DFT results

Task: estimate the r²SCAN+D3(BJ) result for Sb incorporated on the S sublattice (site 4 of 8) in TaWMo2S8 (space group No. 156) (doped with 4.17% antimony) (remark: doubtful: the average over energy may be far from the value at the Fermi level itself, and can even change the other way).
Answer: density of states within about 0.4 eV of the Fermi energy 0.184 states/eV per atom

Q: What does PET-OMAD-S (machine-learned potential) give for AuCu2Sn (space group No. 63)?
A: The V/N is 15.5 Å³/atom.

Task: estimate the PET-MAD-S 1.6 (machine-learned potential) result for the (11-20) surface of NbWCN (space group P3m1) (5.9 Å film).
Answer: γ_surf 3.26 J/m²

Task: estimate the PBEsol result for a neutral vacancy on the Sr sublattice in Sr4Bi3 (space group No. 220) (28-atom supercell).
Answer: average outward relaxation of the first-neighbor shell around the defect -0.092 Å and max. displacement of host atoms 0.476 Å

Experiment gives MgV2O6 (C2/m) a = 9.279, b = 3.502, c = 6.731 Å (powder, X-ray diffraction, on the paper's own axes).
Task: estimate the PBEsol result for MgV2O6 (space group C2/m).
Answer: unit cell dimension a 9.869 Å, cell length b 3.460 Å, length of lattice vector c 7.013 Å, ρ 3.111 g/cm3, average distance from each atom to its closest neighbor 1.735 Å and interaxial angle β in the conventional cell 97.96 degrees

Q: What does PBE0@PBE give for InGaAlP3 (010) (space group No. 8) (6.0 Å thick)?
A: The valence band maximum below the vacuum level is 6.28 eV.

Task: estimate the SevenNet-0 (machine-learned potential) result for VSn3O8 (space group No. 71).
Answer: V/N 12.0 Å³/atom

Q: What does LDA give for cubic Rb2SnBr6 (111) (6.4 Å thick) (remark: doubtful: it includes the strain energy of another functional's geometry)?
A: The γ_surf is 0.09 J/m².

Q: What does PBEsol give for a (11-20)-oriented film of ordered Cd0.5Zn0.5Te (approximately 9 Å thick, {110} in cubic notation, with selenium replacing the outermost tellurium)?
A: The average distance from each atom to its closest neighbor is 2.564 Å, the z_max − z_min of the atomic positions is 6.973 Å and the separation between a replacement atom and the closest atom in the rest of the thin film is 2.403 Å.

Q: What does PBE give for the (110) surface of HfTiNi2Sn2 (space group Pmn21) (7.6 Å film)?
A: The γ_surf is 1.98 J/m².

Task: estimate the rev-vdW-DF2 result for a neutral vacancy on the B sublattice (site 2 of 3) in MoB2 (space group No. 194) (48-atom supercell).
Answer: density of states within about 0.4 eV of the Fermi energy 0.298 states/eV per atom

When bulk GeS0.5Se0.5 (alloy, Pnma) is measured, the smallest direct gap is 1.38 eV (polarised absorption and photoreflectance).
Task: estimate the HSE06@PBE result for an isolated sheet of ordered GeS0.5Se0.5 (space group No. 11) (2 layers thick).
Answer: computed minimum direct band gap 1.597 eV

Task: estimate the PET-OMat-S (machine-learned potential) result for Hg2Zn3S5 (space group R3m).
Answer: V/N 22.7 Å³/atom

Q: What does PBE give for Zr incorporated on the Bi sublattice (site 2 of 2) in a sheet of Bi2InSbS2Te4 (site fraction 1/4) (remark: doubtful)?
A: The E_vac − E_F is 4.65 eV.

Task: estimate the r²SCAN result for ordered NiGe0.5Si0.5 (100) (space group No. 4) (18.2 Å thick).
Answer: density of states within about 0.2 eV of the Fermi energy 0.361 states/eV per atom

Task: estimate the PBEsol result for the (001) surface of ZrPt (space group Cmcm) (6.4 Å film).
Answer: E_vac − E_F 4.07 eV

Task: estimate the Stillinger-Weber (force field) result for ordered Cd0.2Hg0.4Zn0.4Te (space group No. 8).
Answer: lowest optical-branch frequency at the BZ center (negative for an imaginary mode) 42.53 1/cm

Task: estimate the PBE result for a neutral vacancy on the Ga sublattice in Sc3AlGa2N6 (space group No. 12) (36-atom supercell, elemental reference states).
Answer: defect formation enthalpy ΔH_f 5.13 eV

Q: What does PBEsol give for HfSiC2 (11-20) (space group No. 156) (6.6 Å thick)?
A: The conduction band minimum below the vacuum level is 2.80 eV.

Q: What does PBE+D3(BJ) give for an isolated sheet of Bi2Te2Se (space group No. 160) (2 layers thick)?
A: The cleavage energy is 0.48 J/m².

Q: What does HSE06 give for Pb incorporated on the Ga sublattice in a sheet of GaS (site fraction 1/18) (remark: doubtful)?
A: The conduction band minimum below the vacuum level is 4.14 eV.

Task: estimate the PBEsol result for ordered Ga0.4Al0.6 (space group No. 71).
Answer: V/N 16.8 Å³/atom

Task: estimate the MACE-MPA-0 (machine-learned potential) result for Ti2TaRuO8 (space group No. 71).
Answer: enthalpy of formation -2.64 eV atom⁻¹

Task: estimate the PBE result for LiSc2Ga2 (space group P4/mbm).
Answer: density of states within about 0.2 eV of the Fermi energy 0.743 states/eV per atom, Voigt–Reuss–Hill shear modulus 34.88 GPa, VRH Young's modulus 87.93 GPa, single-crystal elastic constant C11 88.46 GPa, single-crystal elastic constant C12 31.41 GPa and single-crystal elastic constant C13 56.51 GPa

Task: estimate the PET-OMat-S (machine-learned potential) result for cotunnite-type CaH2 (010) (space group No. 62) (5.4 Å thick).
Answer: γ_surf 0.67 J/m²

Q: What does HSEsol give for Bi substituting for Ge (site 5 of 5) in SiGe5N8 (space group Pm) (1 in 10) (remark: doubtful: the k-mesh, or the interpolation on it, may be too coarse)?
A: The computed maximum gap around the Fermi energy is 1.687 eV, the net spin magnetisation per cell is 0.000 μ_B and the largest atomic spin magnetic moment is 0.000 μ_B.

Task: estimate the PBE result for KNaTaNbO6 (space group F-43m).
Answer: highest Γ-point phonon frequency of the simulation cell 896.4 1/cm

Task: estimate the PBEsol result for a (11-20)-oriented film of AlCu (roughly 10 Å in thickness, outermost Al sites occupied by In).
Answer: density of states within about 0.2 eV of the Fermi energy 0.389 states/eV per atom

Task: estimate the PBEsol result for ordered K0.6Na0.4Cl (010) (space group No. 71) (12.1 Å thick).
Answer: average distance from each atom to its closest neighbor 2.927 Å, slab thickness between the outermost nuclei 9.506 Å and minimum atomic pair distance r_min 2.807 Å

Q: What does PBE give for anti-CdI2-type Ti2O (10-10) (space group No. 164) (12.9 Å thick)?
A: The density of states within about 0.2 eV of the Fermi energy is 1.048 states/eV per atom.

Task: estimate the PBE result for a (100)-oriented film of Fe2Ni3 (approximately 7 Å thick, {211} in cubic notation, with platinum replacing the outermost iron).
Answer: magnetic moment per atom 1.02 μ_B/atom

Q: What does SevenNet-0 (machine-learned potential) give for Ti2CN (110) (space group No. 123) (8.6 Å thick)?
A: The γ_surf is 1.60 J/m².